First-principles data

Formula	Symmetry	Case	Theory	Remark	Result	experimental value
HfTiSi4	F222	neutral O interstitial, 36-atom cell, from the pure elements	DFT (PBEsol)	-	formation energy E$_{f}$ -1.42 eV	-
TaSSe	P6$_{3}$mc	$\mathrm{V_{Ta}}^{0}$, 24-atom supercell	rev-vdW-DF2	-	density of states within about 0.4 eV of the Fermi energy 0.548 states/eV per atom	-
lanthanum antimonide (LaSb)	-	(001)-cut slab, thickness of about 13 Å, with substitution of the outermost La by Sc	HSE06 hybrid DFT	-	calculated band gap 0.00 eV	-
AlGaS2Te	Imm2	Bi substituting for Te (next to 2 Ga), 1 in 6	AM05	-	calculated E$_{gap}$ (HOMO-LUMO) 0.456 eV	-
MoSSe	Cm	free-standing 2D crystal, 2-layer stack	r2SCAN+D3(BJ)	-	cleaving energy 0.45 J/m^2	-
gallium indium oxide (GaIn$_{3}$O$_{6}$)	R3	$\mathrm{Si_{Ga}}$, 1 out of 4	DFT (PBEsol)	-	cell parameter a 5.386 Å; unit cell dimension c 14.20 Å; average distance from the dopant site to its 6 nearest neighbors 1.850 Å; volumetric strain based on volume per atom -0.443 %	-
eta-AuSn$_{4}$(001) surface	Ccce	13.0 Å thick film	optB88-vdW	-	surface energy γ 0.51 J/m^2	-
Ta2NbGe4Si2	C222	(001) surface, 20.0 Å film	DFT (PBE)	-	density of states within about 0.2 eV of the Fermi energy 0.586 states/eV per atom	-
CoAl$_{6}$ intermetallic	C2/m	(001) surface plane, 19.0 Å thick film	r2SCAN meta-GGA	doubtful: it includes the strain energy of another functional's geometry	surface energy γ 1.04 J/m^2	-
strontium gallium tantalum oxide (Sr$_{2}$GaTaO$_{6}$)	I4/m	-	WC	-	calculated largest gap near E$_{F}$ 4.050 eV; calculated E$_{gap}$ (HOMO-LUMO) 4.050 eV	-
Al4P2AsSb	R3m	-	DFT-LDA	doubtful: it includes the strain energy of another functional's geometry	ΔH$_{f}$ -0.39 eV atom⁻¹	-
BN	-	free-standing 2D crystal	r2SCAN meta-GGA	-	cell parameter a 2.500 Å; thickness excluding van der Waals radii 0.000 Å	-
orthorhombic PdGe(001) surface	-	12.7 Å thick film	PET-OMAD-S (machine-learned potential)	-	surface energy γ 1.31 J/m^2	-
Rb2PtI6	Fm-3m	neutral O interstitial, 36-atom cell, from the pure elements	DFT (PBE)	doubtful	formation energy E$_{f}$ 1.78 eV	-
sodium silver selenide (Na$_{5}$Ag$_{3}$Se$_{4}$)	P-43m	-	r2SCAN meta-GGA	-	volume per atom 23.5 A^3/atom	-
gamma-P$_{3}$N$_{5}$(100) surface	-	5.2 Å thick film	LAK	-	electron affinity (EA) 4.72 eV	-
Bi2Se3	Pnma	(001) surface, 11.4 Å film	DFT (PBEsol)	-	⟨d$_{NN}$⟩ 2.731 Å; film thickness t from the outermost nuclear positions 10.58 Å; minimum interatomic distance 2.682 Å	-
alpha-AuSe	-	free-standing 2D crystal, layer count 1	PBE+D3(BJ)	-	density of states within about 0.2 eV of the Fermi energy 0.160 states/eV per atom	-
hafnium niobium tungsten nitride (Hf$_{2}$Nb$_{3}$WN$_{6}$)	P3m1	W-site vanadium, 1 out of 4	r2SCAN meta-GGA	doubtful: it includes the strain energy of another functional's geometry	substitution energy -2.36 eV	-
Mo$_{4}$SSe$_{3}$Te$_{4}$	P3m1	$\mathrm{Te_{Se}}^{0}$ (site 2 of 3), 48-site supercell, all Δμ = 0 relative to the elemental phases	vdW-DF-cx	doubtful: it includes the strain energy of another functional's geometry	formation energy E$_{f}$ 0.61 eV	-
NiAl intermetallic	R-3m	-	DFT (PBEsol)	-	volume per atom 12.2 A^3/atom	NiAl (Pm-3m): volume 11.96 Å³/atom (diffraction)
CdHgS2	Pmn21	(100) surface, 6.3 Å film	r2SCAN meta-GGA	-	surface energy γ 0.33 J/m^2	-
Al$_{2}$GaB$_{3}$N$_{3}$P$_{3}$(10-10) surface	P31m	4.8 Å thick film	DFT (PBE)	-	electron affinity (EA) 3.94 eV	-
WSiC$_{2}$	R3m	$\mathrm{V_{C}}^{0}$ (4-fold site), 28-site supercell, all Δμ = 0 relative to the elemental phases	DFT (PBEsol)	-	formation energy E$_{f}$ 0.26 eV	-
lanthanum nickel silicide (LaNi$_{2}$Si)	R-3m	(11-20) surface plane, 6.0 Å thick film	DFT (PBE)	-	work function φ 3.58 eV	-
TiNbRu$_{2}$ intermetallic	P4/mmm	(110) surface plane, 8.7 Å thick film	DFT (PBEsol)	-	density of states within about 0.2 eV of the Fermi energy 0.743 states/eV per atom	-
Ga2NAs	C2/m	(110) surface, 10.2 Å film	DFT (PBEsol)	-	surface energy γ 0.88 J/m^2	-
zinc-blende SiGe(110) surface	F-43m	7.9 Å film with H-terminated surfaces	PW91	-	calculated minimum direct band gap 1.274 eV	-
willemite-II Si3N4	I-43d	neutral N vacancy, 28-atom cell	DFT (PBE)	-	total magnetic moment per cell 1 μ_B; maximum spin magnetic moment on a single atom 0.266 μ_B	-
gallium nitride (GaN)	-	(10-10) surface plane, 13.8 Å thick film	DFT (PBEsol)	-	surface energy γ 1.78 J/m^2	-
aluminum tantalum oxide (AlTaO$_{4}$)	I-4m2	(100) surface plane, 5.7 Å thick film	HSE06@PBE	-	ionization energy 7.26 eV	-
D019 MgCd3	P63/mmc	(0001) surface, 10.0 Å film	DFT-LDA	doubtful	density of states within about 0.2 eV of the Fermi energy 0.374 states/eV per atom	-